AgTeF6 (space group #225), (111)-plane biaxial strain: +2.4% by DFT (PBEsol) → calculated band gap 0.00 eV
wurtzite LaN by HSE06 hybrid DFT → calculated band gap 2.20 eV
Sr2TaNbO7 (space group #8) by mBJ → calculated band gap 5.07 eV
MgHfN2 (space group #62) by TASK → calculated band gap 2.56 eV
BaMgTe2 (space group #63) by evGW0@r2SCAN → calculated band gap 2.54 eV
KVBr6 (space group #216) by HSE06 hybrid DFT → calculated band gap 1.29 eV
Ag2ZnSiS4 (space group #7) by PBEsol+D3(BJ) → calculated band gap 2.00 eV; vs measured: band gap = 3.28 eV (monoclinic, direct)
NiNbVO6 (space group #1) by BEEF-vdW → calculated band gap 0.90 eV
MgLa2Ag (space group #225) by DFT (PBEsol) → calculated band gap 0.00 eV
Mg2YNbO6 (space group #146) by r2SCAN50 → calculated band gap 8.86 eV
WZr3Se4Te4 (space group P3m1) by HSE06 hybrid DFT → calculated band gap 0.00 eV
ordered Mg0.2Hg0.8Se (space group #160), keeping the MgCd4Se5 lattice by HSE06 hybrid DFT → calculated band gap 0.28 eV
Pb2CrO4 (space group #139), keeping the Ba2CrO4 lattice by PBEsol+SOC → calculated band gap 0.00 eV
RuGa2 (space group Fddd), at 3 GPa by HSE06 hybrid DFT → calculated band gap 0.58 eV; vs measured: RuGa2 (Fddd) at ambient pressure: band gap = 0.36 eV (polycrystal, 95% dense, Arrhenius fit of resistivity above 500 K)
cubic perovskite BaMoO3, under uniaxial strain of -3% in the [111] direction by HSE06 hybrid DFT → calculated band gap 0.00 eV
BaLaZr2O5 (space group #123) by HSE06 hybrid DFT → calculated band gap 0.00 eV